DFT results

| Compound | Space group | System | Theory | Remark | Result | experimental value |
|---|---|---|---|---|---|---|
| Cs6H2ClF3 | Cm | - | r2SCAN | - | mean electron effective mass 0.55 electron masses | - |
| VTiRb4F10 | C2/m | - | vdW-DF-C09 | - | net magnetic moment 0.19 μB per atom | - |
| AgNiIr2Co2 | Amm2 | - | PBEsol | - | density of states within about 0.2 eV of the Fermi level 1.424 states/eV per atom; spin polarisation near the Fermi level -15.20 %; largest spin moment on one atom 1.558 μB | - |
| GaInRb2As2O | Cm | at a pressure of 3 GPa | DD-RSH-CAM | - | calculated smallest direct gap 2.148 eV | - |
| Al3NiFe2 | P4/mmm | at the lattice parameters of Fe2IrAl3 | PBEsol+SOC | - | net magnetic moment 0.18 μB per atom | - |
| YAu3O6 | P-1 | on the lattice of ScAu3O6 | HSE06 | - | calculated band gap 2.65 eV | - |
| iron oxybromide (FeOBr) | P2/c | - | LDA | - | largest spin moment on one atom 3.160 μB | - |
| Hf3SSe3Te2 | Cm | (100) in-plane biaxial strain of +1.6% | PBEsol | - | density of states within about 0.2 eV of the Fermi level 0.070 states/eV per atom | - |
| V2ZrC | Cmcm | (010) in-plane biaxial strain of -2.4% | PBEsol+DMFT | - | largest lasting moment of a d shell in the paramagnet 0.182 μB; largest instantaneous moment of a d shell 1.818 μB; mass enhancement of the quasiparticles 1.207 | - |
| AgPtCa4 | C2/c | (001) in-plane biaxial strain of +1.6% | vdW-DF | - | density of states within about 0.4 eV of the Fermi level 0.641 states/eV per atom | - |
| L12 Fe3Ge | - | uud state | r2SCAN | doubtful | energy relative to the parallel start 276.7 meV per Fe atom | - |
| Ba2MnO3 | P-3m1 | - | PBEsol | - | volume 17.0 Å³ per atom | Ba2MnO3 (Cc): volume = 17.88 Å³/atom (diffraction) |
| Sn5C4O | Immm | - | MACE-MPA-0 (machine-learned potential) | - | volume 13.7 Å³ per atom | - |
| As4Te3S3 | Cm | +2.4% biaxial strain in the (001) plane, other dimensions held | r2SCAN+D3(BJ) | doubtful | mean electron effective mass 0.28 electron masses | - |
| Pb2Sn2GeSTe4 | Imm2 | (001) in-plane biaxial strain of -1% | r2SCAN | doubtful | mean electron effective mass 0.17 electron masses | - |
| SmLa2O4Cl | P4/mmm | - | SOGGA | - | volume 17.9 Å³ per atom | - |